Calculated properties

Within PBEsol+DMFT, the Mg_Bi defect in mullite-type Bi2Fe4O9 (1 out of 4) (remark: not the ground state) is found to have a largest lasting moment of a d shell in the paramagnet of 4.622 μB and a largest instantaneous moment of a d shell of 4.659 μB.
a (10-10)-oriented Cu3Si2Sr surface in No. 194 (slab thickness = 10.4 Å) was studied in PET-MAD-S 1.6 (machine-learned potential), where its surface energy equals 1.39 J/m2.
Within HSE06, a (100)-oriented AsNbNi surface in No. 62 (slab thickness = 6.2 Å) (remark: doubtful: it includes the strain energy of another functional's geometry) is found to have a surface energy of 2.46 J/m2.
The In_Ga defect (10-fold site) in Ga3RuY in No. 221 (1 out of 18) was studied in GGA-PBEsol, where its substitution energy equals 0.67 eV.
a (001)-oriented P2Ru4Y surface in No. 136 (slab thickness = 5.6 Å) was studied in r²SCAN-L (remark: doubtful: it includes the strain energy of another functional's geometry), where its surface energy equals 2.12 J/m2.
Within GGA-PBEsol, Al2Ba6InSn3 in No. 8 is found to have a calculated band gap of 0.00 eV.
AsSY in No. 62 was studied in GGA-PBEsol, where its volume equals 20.1 Å³/atom.
The W_Lu defect in zircon-type LuO4V (x_W = 16.7%) was studied in DSH (remark: doubtful), where its calculated widest gap near the Fermi level equals 3.478 eV. When undoped LuO4V (I41/amd) is measured, the band gap is 3.87 eV (luminescence excitation spectra).
Cu2GeLa2Sn in No. 187 was studied in PET-MAD-S 1.6 (machine-learned potential), where its volume equals 23.6 Å³/atom.
Within sX-LDA, wolframite-type InVO4 in P2/c is found to have a calculated widest gap near the Fermi level of 3.069 eV and a calculated gap between filled and empty levels of 3.069 eV.
Within HSE06, a neutral Hf-on-Ti antisite (site 1 of 2) in HfTi2SiO8 in Cmm2 (48-atom cell) is found to have a calculated widest gap near the Fermi level of 3.494 eV and a calculated gap between filled and empty levels of 3.494 eV.
Br2Mn in No. 186 was studied in r²SCAN+rVV10, where its volume equals 26.5 Å³/atom.
Within GGA-PBEsol, Li3MnPt4Sn4 in No. 215 (remark: not the ground state) is found to have a bulk modulus of 94 GPa.
Within GGA-PBEsol, a (100)-oriented AgAlCd2Se4 surface in No. 121 (slab thickness = 12.0 Å) is found to have a surface energy of 0.56 J/m2.
a (10-11)-oriented Ag2BaGa2Mg2 surface in No. 166 (slab thickness = 3.9 Å) was studied in GGA-PBEsol, where its density of states within about 0.2 eV of the Fermi level equals 0.603 states/eV per atom.
The (100) surface of Ba4Bi2O in I4mm (10.4 Å film) was studied in HISS, where its ionization energy equals 2.48 eV.
Within PET-OMat-S (machine-learned potential), the Ru_Co defect (site 1 of 4) in Co4Si5 in No. 11 (1 out of 16) (remark: doubtful: it relaxed to a cell whose proportions differ from the given one's by over 8%) is found to have a substitution energy of 0.39 eV.
Within r²SCAN+D3(BJ)-ATM+SOC, Sr4Ag in I4/m is found to have a density of states within about 0.2 eV of the Fermi level of 1.161 states/eV per atom.
Within HSEsol, the (100) surface of IrRhCo2 in I-4m2 (5.4 Å film) (remark: doubtful: it includes the strain energy of another functional's geometry) is found to have a surface energy of 2.28 J/m2.
a (10-10)-oriented Ni3Pt surface in No. 166 (slab thickness = 6.0 Å) was studied in LDA (remark: doubtful: it includes the strain energy of another functional's geometry), where its surface energy equals 2.71 J/m2.
Within GGA-PBEsol, a thin film exposing the (100) face of GeO4Ti (about 9 Å thick, orientation given in the ordered crystal's axes, with tin in place of the outermost titanium) is found to have an electron affinity of 4.81 eV.
Hf6NiTe2 in No. 157 was studied in HISS, where its density of states within about 0.4 eV of the Fermi level equals 0.445 states/eV per atom.
Lu2V2SeO7 in P1 (far pair) was studied in DD-RSH-CAM, where its calculated widest gap near the Fermi level equals 3.001 eV and its calculated gap between filled and empty levels equals 3.001 eV.
a (001)-oriented Ir6Mg5Ti surface in No. 71 (slab thickness = 19.5 Å) was studied in r²SCAN+D3(BJ) (remark: doubtful: it includes the strain energy of another functional's geometry), where its surface energy equals 2.28 J/m2.
Within rVV10, a (100)-oriented BaGeLi2O4 surface in No. 121 (slab thickness = 13.4 Å) is found to have an ionization energy of 5.92 eV.
Within vdW-DF-cx, Ag3AuAl4S2Te6 in P1 is found to have a mean electron mass of 0.13 m_e.
Within r²SCAN, the Si_Ge defect in Al3Ca3Ge2Pd in No. 157 (1 out of 6) is found to have a substitution energy of 0.38 eV.
a (11-20)-oriented CaFNSr surface in No. 160 (slab thickness = 10.8 Å) was studied in sX-LDA, where its ionization energy equals 3.03 eV.
Within HSE12s, a (110)-oriented PdTi5 surface in No. 123 (slab thickness = 8.2 Å) is found to have a calculated band gap of 0.00 eV.
Within r²SCAN, the (0001) surface of Mg2RuIn in P63/mmc (8.3 Å film) is found to have a density of states within about 0.2 eV of the Fermi level of 0.568 states/eV per atom.
a (0001)-oriented CuPt2 surface in No. 166 (slab thickness = 13.2 Å) was studied in GGA-PBEsol, where its work function equals 5.76 eV.
Within GGA-PBEsol, the Rh_Ta defect in wolframite-type GaO4Ta in No. 13 (1 out of 4) is found to have a net spin moment of the cell of 2 μB and a largest spin moment on one atom of 0.741 μB.